First-principles data

HSE06 hybrid DFT gives La3Y2LuO9 in P3m1 (-0.75% biaxial strain in the (10-10) plane) a calculated smallest valence-to-conduction band gap at the same k-point of 5.069 eV.
DFT (PBEsol) gives cubic ordered NaTa0.75Nb0.25O3 in Im-3m a calculated smallest valence-to-conduction band gap at the same k-point of 2.138 eV.
GW (G0W0@HSE06) predicts that trigonal YHBrI in P-3m1 has a calculated smallest valence-to-conduction band gap at the same k-point of 5.161 eV.
DD-RSH-CAM gives triclinic C8H6CrS4 in P-1 a calculated smallest valence-to-conduction band gap at the same k-point of 3.804 eV.
HSE06 hybrid DFT predicts that rhombohedral La2YAlO6 in R-3 has a calculated smallest valence-to-conduction band gap at the same k-point of 6.283 eV.
HSEsol gives tetragonal LiSr2AuO4 in P4/mmm a calculated smallest valence-to-conduction band gap at the same k-point of 2.968 eV.
HSE06+D3(BJ) predicts that triclinic niobium(V) iodide (NbI5) in P-1 (under 6 GPa) has a calculated smallest valence-to-conduction band gap at the same k-point of 0.738 eV.
evGW0@r²SCAN gives Au2AlGaSSe3 in P1 a calculated smallest valence-to-conduction band gap at the same k-point of 2.777 eV.
DFT (PBEsol) predicts that Cu2HfTe3 in C2/m (-1.2% uniaxial strain along [100]) (remark: doubtful: the gap is so narrow that the bands may be crossed or inverted) has a calculated smallest valence-to-conduction band gap at the same k-point of 0.263 eV.
r2SCAN meta-GGA gives hexagonal antimony sesquioxide (Sb2O3) in P63mc (under 12 GPa) a calculated smallest valence-to-conduction band gap at the same k-point of 0.997 eV. In the lab, Sb2O3 (Pccn) shows an optical gap of 3.32 eV (taking the transition as direct, at an unstated temperature, by diffuse reflectance, on a powder).
r²SCAN0 predicts that monoclinic Ca3Al2P4 in C2/c has a calculated smallest valence-to-conduction band gap at the same k-point of 2.786 eV.
B3LYP gives monoclinic BaGe3Te4 in Pm (-0.75% (100) biaxial strain) a calculated smallest valence-to-conduction band gap at the same k-point of 1.441 eV.
HSE06+D3 predicts that tetragonal PICl6 in P-421m (under 2 GPa) has a calculated smallest valence-to-conduction band gap at the same k-point of 3.694 eV and a median optical transition energy of 9.707 eV.
DFT-LDA predicts that double perovskite Cs2NaYBr6 has a calculated smallest valence-to-conduction band gap at the same k-point of 4.050 eV.
HSE06 hybrid DFT gives Li2Ba2BiSb in Imma (+2% biaxial strain in the (001) plane) a calculated smallest valence-to-conduction band gap at the same k-point of 0.847 eV, a strain energy Es of 4.314 meV per atom and an average in-plane stress (σxx + σyy)/2 (tensile > 0) of 1.127 GPa.
r²SCANh gives monoclinic C5H5ClIN in P21/m ([001] axis strained by -2.25%, remaining dimensions unchanged) a calculated smallest valence-to-conduction band gap at the same k-point of 3.083 eV.
r²SCANh predicts that rhombohedral ordered Cd0.8Zn0.2Se0.2Te0.8 in R3m has a calculated smallest valence-to-conduction band gap at the same k-point of 1.395 eV.
HSE06 hybrid DFT predicts that tetragonal ordered GaP0.75Sb0.25 in I-42m has a calculated smallest valence-to-conduction band gap at the same k-point of 1.660 eV and a median optical transition energy of 4.952 eV.
r2SCAN meta-GGA gives monoclinic GaAl5P4As2 in Cm (+2% (001) biaxial strain) a calculated smallest valence-to-conduction band gap at the same k-point of 1.746 eV.
HSE06+D3(BJ) predicts that triclinic C12H12N2Te2 in P-1 has a calculated smallest valence-to-conduction band gap at the same k-point of 2.179 eV.
rev-vdW-DF2 predicts that alpha-stannous selenide in Pnma (under +1.12% shear between [010] and [001]) has a calculated smallest valence-to-conduction band gap at the same k-point of 0.691 eV. In experiments on unstrained SnSe (orthorhombic layered Pmcn, Pnma), the smallest direct gap is 1.05 eV (300 K, polarised white-light reflection/transmission).
HSE06+D3 predicts that C6H3I3 in P212121 (at 6 GPa) has a calculated smallest valence-to-conduction band gap at the same k-point of 3.492 eV.
r2SCAN meta-GGA gives monoclinic ordered Zr0.5Ti1.5Pd2InSb in C2 a calculated smallest valence-to-conduction band gap at the same k-point of 0.538 eV.
r²SCANh predicts that beta-beryllium monoxide has a calculated smallest valence-to-conduction band gap at the same k-point of 9.079 eV. In experiments on BeO (P63mc), the band gap is 10.6 eV.